Ge3C (P3m1) by GGA-PBE => volume per atom 18 Å3/atom
Co4C2AsCl (P-6m2) by PET-OMat-S (machine-learned potential) => volume per atom 11 Å3/atom
Na4HgCrO5 (Cmcm) by PBE+U => volume per atom 14 Å3/atom
Ti5PbBa4O15 (P4/mmm), [110] axis strained uniaxially by -0.5% by MACE-MPA-0 (machine-learned potential) => volume per atom 13 Å3/atom
hexagonal close-packed zirconium by GGA-PBE => volume per atom 23 Å3/atom; vs experiment: volume 23.28 Å³/atom (diffraction)
zinc-blende GaSb (F-43m) by SCAN => volume per atom 28 Å3/atom
diplatinum silicide (P63/mmc), at 8 GPa by PET-OMat-S (machine-learned potential) => volume per atom 15 Å3/atom; vs experiment: Pt2Si (I4/mmm) at ambient pressure: volume 15.49 Å³/atom (diffraction)
Pt3TiSi4 (Pm) by LAK => volume per atom 16 Å3/atom